Simulation summary

DFT-r2SCAN gives Ba1 Hg1 O2 (P-6m2, hexagonal) a volume of 23 Å³ per atom. Experimentally, Ba1 Hg1 O2 (P6322) has a volume of 20.59 Å³/atom (diffraction).

DFT-r2SCAN gives Ag1 La1 S1 (P4/nmm, tetragonal) a volume of 24 Å³ per atom.

DFT-r2SCAN predicts that Ce1 Fe8 Ni4 (I4/mmm, tetragonal) has a volume of 13 Å³ per atom.

r2SCAN+rVV10 gives Fe1 Ga2 O4 (Imma, orthorhombic) a volume of 10 Å³ per atom.

DFT-r2SCAN gives AlB2-type chromium diboride (P6/mmm, hexagonal) (without spin polarization) a volume of 7 Å³ per atom. When CrB2 (P6/mmm) is measured, the volume is 7.82 Å³/atom (diffraction).

DFT-r2SCAN predicts that La3 Pt2 (R-3, rhombohedral) has a volume of 28 Å³ per atom.

DFT-r2SCAN gives MgB2C2 (Pnnm) a volume of 9 Å³ per atom.

DFT-r2SCAN gives Cs1 Mn1 N2 (Fd-3m, cubic) a volume of 16 Å³ per atom.

DFT-r2SCAN predicts that As2 Ca1 Ni2 (P4/nmm, tetragonal) has a volume of 16 Å³ per atom.

r2SCAN+rVV10 predicts that calcium hexafluoroplumbate(IV) (P42/m, tetragonal) has a volume of 13 Å³ per atom.

r2SCAN+rVV10 predicts that Nd1 Sb2 Sn1 (Cmcm, orthorhombic) (without spin polarization) has a volume of 31 Å³ per atom.

DFT-r2SCAN gives Ba4PbBiO8 (Cmmm) a volume of 18 Å³ per atom.

r2SCAN+rVV10 predicts that Cs3TeBr (Cmcm) has a volume of 53 Å³ per atom.

DFT-r2SCAN gives ordered inverse spinel dizinc titanate a volume of 11 Å³ per atom. Measurements on it find a volume of 10.81 Å³/atom (diffraction).

r2SCAN+rVV10 gives As2 Sb3 Sc1 U2 (I4/mmm, tetragonal) a volume of 25 Å³ per atom.

HSEsol predicts that I2 Pb1 S2 Sn2 (C2/m, monoclinic) has a volume of 34 Å³ per atom.

DFT-r2SCAN predicts that Mn1 O4 Sc1 (I41/a, tetragonal) has a volume of 10 Å³ per atom.

r2SCAN+rVV10 gives K2Cu2TiS4 (C222) a volume of 21 Å³ per atom.

r2SCAN+rVV10 gives PbPt2I6 (I4/mcm) a volume of 37 Å³ per atom.

DFT-PBE gives CrFeCoB4 (Imm2) a volume of 8 Å³ per atom.

DFT-r2SCAN gives Ir1 Rh1 Th1 Zn1 (P4/nmm, tetragonal) a volume of 18 Å³ per atom.

r2SCAN+rVV10 predicts that Co2 O4 V1 (I41/amd, tetragonal) has a volume of 10 Å³ per atom.

DFT-r2SCAN predicts that C5 Ca2 Ni3 Sr2 (C2/m, monoclinic) has a volume of 17 Å³ per atom.

DFT-r2SCAN predicts that Cu1 Ra1 Se3 Y1 (Cmcm, orthorhombic) has a volume of 27 Å³ per atom.

DFT-r2SCAN predicts that N2 Na1 V1 (R-3m, rhombohedral) has a volume of 10 Å³ per atom.

r2SCAN+U+rVV10 gives V2O3F (Cc) a volume of 10 Å³ per atom.

DFT-r2SCAN predicts that Ag1 Fe1 Se2 (Pna21, orthorhombic) has a volume of 24 Å³ per atom.

r2SCAN+rVV10 gives Sn1 Te4 U1 (Imm2, orthorhombic) a volume of 34 Å³ per atom.

r2SCAN+rVV10 gives Li5 P1 S1 (P63/mmc, hexagonal) a volume of 15 Å³ per atom.

DFT-r2SCAN predicts that Pt3 Rb2 S4 (Fmmm, orthorhombic) has a volume of 25 Å³ per atom. In the lab, it shows a volume of 25.59 Å³/atom (diffraction).

DFT-PBE gives NbFe3B2 (P6/mmm) a volume of 10 Å³ per atom.

DFT-r2SCAN predicts that Mg3 Rh1 (P4/mmm, tetragonal) has a volume of 18 Å³ per atom. Measurements on Mg3 Rh1 (P63cm) find a volume of 18.62 Å³/atom (diffraction).